revTPSS predicts that Pb$_2$SnBaO$_6$ (P4/mmm) (remark: doubtful) has a DOS near E$_F$ (about ±0.2 eV) of 0.094 states/eV per atom. PBE gives Pt$_7$Ga (Fm$\bar{3}$m) (fixed LiPt$_7$ cell) a DOS near E$_F$ (about ±0.2 eV) of 1.080 states/eV per atom. PBEsol predicts that an atomically thin sheet of CuO (copper(II) oxide) has a DOS near E$_F$ (about ±0.2 eV) of 0.431 states/eV per atom. LDA predicts that Co$_3$Ru$_3$Nb$_2$ (P$\bar{4}$m2) has a DOS near E$_F$ (about ±0.2 eV) of 1.074 states/eV per atom. rev-vdW-DF2 gives Sn$_4$AuCo (C2/m) a DOS near E$_F$ (about ±0.2 eV) of 0.603 states/eV per atom, a spin polarisation near the Fermi level of -4.01 % and a highest spin moment of any atom of 0.557 μB. PBEsol gives GaInNSb (R3m) (+2.4% (10$\bar{1}$0) biaxial strain) a DOS near E$_F$ (about ±0.2 eV) of 0.251 states/eV per atom and a mean in-plane stress σ$_∥$ (positive = tensile) of 2.288 GPa. PBE predicts that Si$_2$CGe (Pmn2$_1$) (+0.75% (001) biaxial strain) has a DOS near E$_F$ (about ±0.2 eV) of 0.176 states/eV per atom. PBEsol predicts that CuNi$_2$Co (R3m) (uniaxial strain ε = +1.2% along [11$\bar{2}$0]) has a DOS near E$_F$ (about ±0.2 eV) of 1.098 states/eV per atom, an average v$_F$ of 2.809 10⁵ m/s, a spin polarisation near the Fermi level of -66.92 % and a highest spin moment of any atom of 1.646 μB. PBEsol predicts that NiCo$_2$Pd$_3$Si$_3$ (Pm) has a DOS near E$_F$ (about ±0.2 eV) of 0.678 states/eV per atom, a spin polarisation near the Fermi level of -22.78 % and a highest spin moment of any atom of 0.497 μB. rSCAN predicts that Mo$_2$W$_3$Nb (Amm2) (uniaxial strain ε = +1.5% along [010]) has a DOS near E$_F$ (about ±0.2 eV) of 0.418 states/eV per atom. LAK predicts that Mn$_2$Sr$_2$O$_5$ (P4/mmm) (FM ordering) has a DOS near E$_F$ (about ±0.2 eV) of 0.113 states/eV per atom, a spin polarisation near the Fermi level of 42.51 % and a highest spin moment of any atom of 3.390 μB. As measured, Mn2Sr2O5 (Pbam) has an ordered moment of 3.44 μB (for Mn, at 20 K, by neutron diffraction, on a powder). PBEsol gives Co$_3$WGeSi$_3$ (R3) a DOS near E$_F$ (about ±0.2 eV) of 0.731 states/eV per atom. PBEsol predicts that Sn2Si3Ge5 (Cm) (+2.4% biaxial strain in the (100) plane, other dimensions held) (remark: doubtful) has a DOS near E$_F$ (about ±0.2 eV) of 0.028 states/eV per atom. LDA predicts that SnSe (tin monoselenide) (P6$_3$/mmc) (remark: doubtful) has a DOS near E$_F$ (about ±0.2 eV) of 0.215 states/eV per atom. PBE predicts that Pt$_4$MgLi (P$\bar{6}$) (+3.6% biaxial strain parallel to (0001), zero out-of-plane strain) has a DOS near E$_F$ (about ±0.2 eV) of 0.560 states/eV per atom, a strain energy E$_s$ of 43.08 meV/atom and a mean in-plane stress σ$_∥$ (positive = tensile) of 11.06 GPa. PBE predicts that WReS2Te2 (P-6m2) has a DOS near E$_F$ (about ±0.2 eV) of 0.306 states/eV per atom. LDA gives CdI2-type platinum diselenide (-3% (0001) biaxial strain) a DOS near E$_F$ (about ±0.2 eV) of 0.255 states/eV per atom. rev-vdW-DF2 predicts that ordered Ge$_{0.25}$Si$_{0.75}$C (Pmm2) (-3% (001) biaxial strain) has a DOS near E$_F$ (about ±0.2 eV) of 0.196 states/eV per atom, a strain energy E$_s$ of 25.34 meV/atom and a mean in-plane stress σ$_∥$ (positive = tensile) of -12.52 GPa. r²SCAN predicts that VZrS$_4$ (P$\bar{3}$m1) (remark: doubtful) has a DOS near E$_F$ (about ±0.2 eV) of 0.262 states/eV per atom and a spin polarisation near the Fermi level of 85.47 %. PBEsol predicts that Cu$_2$WTi (P4/mmm) has a DOS near E$_F$ (about ±0.2 eV) of 1.027 states/eV per atom and an average v$_F$ of 3.350 10⁵ m/s. PBEsol predicts that Nb$_2$TaZrN$_4$ (Pmm2) has a DOS near E$_F$ (about ±0.2 eV) of 0.337 states/eV per atom. PBEsol gives W$_4$N$_3$ (I4/mmm) a DOS near E$_F$ (about ±0.2 eV) of 0.668 states/eV per atom. SCAN gives Mg3Cu5 (C222) (+2% uniaxial strain along [001]) a DOS near E$_F$ (about ±0.2 eV) of 0.298 states/eV per atom. LDA predicts that AlGaNP (Pmm2) (+2% (001) biaxial strain) (remark: doubtful) has a DOS near E$_F$ (about ±0.2 eV) of 0.022 states/eV per atom.